DFT results

orthorhombic ordered Hf<sub>0.25</sub>Zr<sub>0.75</sub>O<sub>2</sub> (No. 47) | DFT (r2SCAN) | calculated band gap 3.88 eV
orthorhombic Ca<sub>3</sub>SiS (No. 74) | DFT (r2SCAN) | shear modulus (Hill average) 17.97 GPa | Young's modulus (Hill average) 47.05 GPa | Poisson's ratio (Hill average) 0.309 | longitudinal speed of sound in a polycrystal 5.544 km/s | transverse speed of sound in a polycrystal 2.917 km/s
tetragonal ordered Mg<sub>0.5</sub>Zn<sub>0.5</sub>O (No. 115), under 8 GPa | PBE+D3(BJ) | calculated smallest direct gap 2.154 eV [experimental value: Mg0.5Zn0.5O (alloy, P63mc): band gap = 4.5 eV (film)]
tetragonal strontium aluminum tantalate (No. 123), +0.75% (110) biaxial strain | DFT (r2SCAN) | calculated band gap 1.44 eV
rhombohedral HgCdSSe (No. 160) | hybrid DFT (HSE06) | calculated band gap 0.77 eV
spinel zinc gallate (No. 227) | DFT (PBEsol) | shear modulus (Hill average) 81.96 GPa | Young's modulus (Hill average) 214.6 GPa | elastic constant C11 256.9 GPa | elastic constant C12 152.1 GPa | elastic constant C44 110.6 GPa [experimental value: Young's modulus = 227 GPa (polycrystal)]
rhombohedral NbTaLi<sub>2</sub>O<sub>6</sub> (No. 146) | DFT (PBEsol) (remark: without LO-TO splitting) | highest zone-center phonon frequency 895 cm⁻¹
monoclinic Pb<sub>7</sub>GeO<sub>8</sub> (No. 8), -1% (001) biaxial strain | rev-vdW-DF2 | volume 18.4 Å³ per atom
CoNi5O8 (F-43m) | DFT (r2SCAN) | largest spin moment on one atom 2.920 μB
CaTmMn2O6 (Pmc21) | PBE+U | lattice constant a 7.548 Å | lattice constant b 5.304 Å | lattice constant c 5.540 Å
ScCu2InO4 (P2/m), +0.5% biaxial strain in the (001) plane | DFT (PBE) | energy relative to the unstrained cell 0.325 meV/atom | mean in-plane stress, positive in tension 0.902 GPa
orthorhombic ordered WS<sub>1.5</sub>Se<sub>0.5</sub> (No. 25) | PET-OMAD-S+D3(BJ) (machine-learned potential) (remark: without LO-TO splitting) | highest zone-center phonon frequency 429 cm⁻¹
tetragonal ordered GaAs<sub>0.2</sub>Sb<sub>0.8</sub> (No. 123) | DFT (LDA) | formation energy 0.14 eV per atom
trigonal ReSnS<sub>3</sub>Se (No. 156), under 1.5 GPa | DFT (PBE) | net magnetic moment 0.15 μB per atom
rock-salt potassium chloride (No. 225) | r2SCAN+D3(BJ) | Poisson's ratio (Hill average) 0.282 | longitudinal speed of sound in a polycrystal 4.207 km/s | transverse speed of sound in a polycrystal 2.320 km/s | elastic Debye temperature 248.0 K [experimental value: Poisson's ratio = 0.29 (rocksalt), longitudinal speed of sound = 3.928 km/s (rock salt, single crystal, 297 K, Hill average of single-crystal elastic constants, resonance), transverse speed of sound = 2.187 km/s (rock salt, 295 K, Hill average from single-crystal elastic constants, ultrasonic pulse), Debye temperature = 227 K (298 K, calorimetric, room temperature fit)]
tetragonal TiPbN<sub>2</sub> (No. 129) | hybrid DFT (HSE06) | calculated smallest direct gap 1.205 eV
willemite-II silicon nitride, +2% (001) biaxial strain | PBE0@PBE | calculated band gap 6.02 eV [experimental value: unstrained Si3N4 (amorphous): band gap = 5.0 eV (298 K)]
AgAuCo2In8 (P422) | PET-OMat-S (machine-learned potential) | lowest optical phonon at the zone centre (negative if imaginary) 35.18 cm⁻¹
CuO (P42/mmc) | DFT (PBE) | formation energy -0.57 eV per atom [experimental value: CuO (monoclinic, C2/c): formation enthalpy = -155 kJ/mol (298 K)]
CsCl-type silver fluoride, -2% (001) biaxial strain | SCAN (remark: doubtful) | density of states within about 0.2 eV of the Fermi level 0.058 states/eV per atom
monoclinic Ti<sub>3</sub>Fe<sub>2</sub>Bi<sub>6</sub>O<sub>18</sub> (No. 8) | PBE+U | net magnetic moment 0.00 μB per atom
cubic Fe<sub>4</sub>ScGd (No. 216), under 12 GPa | DFT (PBEsol) (remark: not the ground state) | density of states within about 0.2 eV of the Fermi level 0.898 states/eV per atom | spin polarisation near the Fermi level -16.45 % | largest spin moment on one atom 6.657 μB
orthorhombic antimony sulfoiodide (No. 62) | DFT (LDA) (remark: doubtful) | hole mass (harmonic mean over directions) 0.504 m_e
monoclinic Bi<sub>5</sub>Sb<sub>3</sub>Se<sub>12</sub> (No. 6), shear strain of +1.8% between the [100] and [010] directions | PBE+D3(BJ) (remark: doubtful: the k-points may have missed a band edge, or a crossing of bands) | mean electron effective mass 0.60 electron masses
trigonal CdPbTe<sub>2</sub> (No. 156) | vdW-DF-cx (remark: doubtful) | hole mass (harmonic mean over directions) 0.448 m_e
tetragonal ordered Sc<sub>0.5</sub>In<sub>0.5</sub>N (No. 123) | DFT (PBEsol) | lattice constant a 3.217 Å | lattice constant c 4.602 Å | density 6.548 g/cm³ | mean distance to the nearest neighbour 2.274 Å
matlockite-type samarium oxychloride, -0.8% (110) biaxial strain | DFT (PBEsol) | lattice constant a 3.913 Å | lattice constant c 6.654 Å | density 6.580 g/cm³ | mean distance to the nearest neighbour 2.526 Å | shortest distance from Sm to its first shell of neighbours 2.279 Å | longest distance from Sm to its first shell of neighbours 2.279 Å [experimental value: unstrained SmOCl (PbFCl type, P4/nmm): a = 3.982, c = 6.721 Å]
CaTaNb2O6 (Amm2), -1.5% biaxial strain in the (100) plane | DFT (PBE) | density of states within about 0.2 eV of the Fermi level 0.351 states/eV per atom
trigonal Ga<sub>3</sub>PAs<sub>2</sub> (No. 156), same cell size and shape as Al<sub>3</sub>PAs<sub>2</sub> | hybrid DFT (HSE06) | calculated band gap 1.47 eV
trigonal Al<sub>3</sub>AuCo (No. 156), ε_[0001] = +1%, uniaxial | DFT (LDA) | mean transverse strain -0.241 %
orthorhombic ordered WSe<sub>1.5</sub>Te<sub>0.5</sub> (No. 44), Imm2 ordering, 36% unlike pairs | rVV10 | lattice constant a 3.410 Å | lattice constant b 27.21 Å | lattice constant c 5.892 Å | density 8.894 g/cm³ | mean distance to the nearest neighbour 2.606 Å
hexagonal Sn<sub>4</sub>Rh<sub>6</sub>YLa (No. 191) | WC (remark: doubtful) | density of states within about 0.4 eV of the Fermi level 0.382 states/eV per atom